DFT results

Crystal & Space group & Functional & Bulk modulus [GPa] & observed \\
\hline
hexagonal Zn15Ru & P-6m2, hexagonal & r2SCAN & 108 & - \\
orthorhombic Ru3FeTi4 & Pmmm, orthorhombic & r2SCAN & 209 & - \\
Ta4NiP & I422 & r2SCAN & 242 & - \\
orthorhombic Al3Mo4Sc2C3 & Cmcm, orthorhombic & r2SCAN & 169 & - \\
monoclinic Zn3Rh2Ca2 & C2/m, monoclinic & r2SCAN & 65 & - \\
monoclinic Al3Pd2Sc2 & C2/m, monoclinic & r2SCAN & 114 & - \\
Ti8C3As2N3 & P-3m1 & r2SCAN & 224 & - \\
tetragonal RhRu3Ca2Si4 & P-4m2, tetragonal & r2SCAN & 127 & - \\
Ti4Pd5Al & Pmmm & r2SCAN & 164 & - \\
V4W5Mo2 & C2/m & r2SCAN & 267 & - \\
tetragonal In6Zn2RhZr2 & P4/mmm, tetragonal & r2SCAN & 98 & - \\
PdSn4 & Ccce & r2SCAN & 64 & bulk modulus = 89 GPa (powder) \\
SrAsF5 & Pbcm & r2SCAN & 41 & - \\
monoclinic NiCaP2O7 & P21/c, monoclinic & r2SCAN+U & 112 & - \\
orthorhombic Al2Zr5Sc & Pbam, orthorhombic & r2SCAN & 95 & - \\
tetragonal Al4Cu3Ni & P4/mmm, tetragonal & r2SCAN & 147 & - \\
rhombohedral Zn2Ca2BaGe2 & R-3m, rhombohedral & r2SCAN & 40 & - \\
orthorhombic SbTe & Imm2, orthorhombic & r2SCAN+rVV10 & 28 & - \\
orthorhombic BaB4O7 (barium tetraborate) & Pmn21, orthorhombic & r2SCAN & 169 & - \\
orthorhombic OsZrP & Pnma, orthorhombic & r2SCAN & 241 & - \\
CuNb2CS2 & P3m1 & r2SCAN & 164 & - \\
monoclinic VNbSi4 & P2, monoclinic & r2SCAN & 184 & - \\
orthorhombic ordered Ba0.5Sr0.5Au & Amm2, orthorhombic & r2SCAN & 38 & - \\
Sm2SiO4Te & Pbcm & r2SCAN & 120 & - \\